VMo2Mn (space group F-43m) was studied in vdW-DF3-opt2, where its volume equals 13.6 Å³/atom.

Ta2CoAl3 (space group R-3m) (+0.5% uniaxial strain along [11-20]) was studied in r2SCAN, where its density of states within about 0.2 eV of the Fermi level equals 0.749 states/eV per atom, its energy relative to the unstrained cell equals 0.330 meV/atom and its uniaxial stress, positive in tension equals 1.438 GPa.

Within PBEsol, WTiSi4 (space group P4/nmm) is found to have an elastic constant C33 of 382.2 GPa, an elastic constant C44 of 192.3 GPa and a Poisson's ratio (Hill average) of 0.226.

RuRh2Zn (space group I-4m2) was studied in PBEsol, where its elastic constant C13 equals 201.0 GPa, its elastic constant C33 equals 350.2 GPa, its elastic constant C44 equals 139.8 GPa, its Drude plasma energy (along c) equals 3.689 eV, its resistivity times mean free path, ρλ (mean over directions) equals 7.524 10⁻¹⁶ Ω m² and its resistivity times mean free path, ρλ (in the basal plane) equals 6.469 10⁻¹⁶ Ω m².

Ba2CuO3 (space group Immm) (+0.5% uniaxial strain along [001]) was studied in LDA, where its density of states within about 0.2 eV of the Fermi level equals 0.120 states/eV per atom.

Ti3CuAl2 (space group P3m1) was studied in EAM (force field), where its elastic constant C44 equals 18.91 GPa and its Poisson's ratio (Hill average) equals 0.354.

Within PET-MAD-S 1.6+D3(BJ) (machine-learned potential), HgZn4Se2Te3 (space group R3m) is found to have an energy of formation of -0.56 eV/atom.

Within r2SCAN+D3(BJ), Zn6HfO8 (space group Fm-3m) is found to have a lowest optical phonon at the zone centre (negative if imaginary) of 51.66 cm⁻¹, a mean electronic relative permittivity of 4.508, a long-wavelength refractive index (mean over directions) of 2.123 and a birefringence (extraordinary less ordinary index) of 0.000.

Within PET-OMat-S (machine-learned potential), ordered CaS0.5Te0.5 (space group P4/mmm) is found to have a volume of 28.3 Å³/atom.

PtIr2Cu (space group P4/mmm) was studied in OFR2 (remark: doubtful), where its density of states within about 0.2 eV of the Fermi level equals 1.217 states/eV per atom and its mean Fermi velocity equals 3.528 10⁵ m/s.

Within PBEsol, Ac4Se3STe2 (space group Cm) is found to have a longitudinal speed of sound in a polycrystal of 3.269 km/s, a transverse speed of sound in a polycrystal of 1.662 km/s and an elastic Debye temperature of 171.4 K.

PtCu3 (space group Pmmm) was studied in PET-OMAD-S (machine-learned potential), where its shear modulus (Hill average) equals 52.38 GPa, its Young's modulus (Hill average) equals 142.9 GPa, its Poisson's ratio (Hill average) equals 0.364, its longitudinal speed of sound in a polycrystal equals 4.347 km/s, its transverse speed of sound in a polycrystal equals 2.011 km/s and its elastic Debye temperature equals 291.7 K.

Ti3VC4 (space group Pm-3m) was studied in r2SCAN-L, where its volume equals 9.8 Å³/atom.

Sr2SnO4 (space group Cmce) (-3% biaxial strain in the (100) plane) was studied in rigid-ion Morse (force field) (remark: doubtful), where its volume equals 14.5 Å³/atom.

Ga3Al2As3P2 (space group Cm) (+1.5% shear strain between [001] and [010]) was studied in GFN1-xTB (tight binding), where its energy relative to the unstrained cell equals 0.659 meV/atom and its shear stress equals 0.630 GPa.

ordered TaW0.5Mo1.5 (space group Amm2) was studied in EAM (force field), where its lowest optical phonon at the zone centre (negative if imaginary) equals 93.21 cm⁻¹.

YAl2InO6 (space group R-3) was studied in PBEsol, where its volume equals 12.1 Å³/atom.

Within PBEsol, Ni2Ge3O8 (space group C2/m) is found to have a volume of 10.1 Å³/atom.

Ti4ZnC2P (space group P-6m2) was studied in PBEsol, where its phonon-limited resistivity at 300 K equals 47.4 μΩ cm.

Li3POSe3 (space group Cm) was studied in HSE06, where its energy of formation equals -1.22 eV/atom.

Within PBEsol, Mg4SSe2Te (space group P-4m2) is found to have a mean electron mass of 0.20 m_e.

Heusler TiCu2Al (+0.8% biaxial strain in the (001) plane) was studied in PET-OMat-S (machine-learned potential), where its volume equals 13.7 Å³/atom. When unstrained TiCu2Al (Fm-3m) is measured, the volume is 13.66 Å³/atom (diffraction).

TaNb2N3 (space group P31m) was studied in r2SCAN, where its volume equals 13.1 Å³/atom.

Within r2SCAN+SOC, RhCu (space group P4mm) is found to have an energy of formation of 0.07 eV/atom.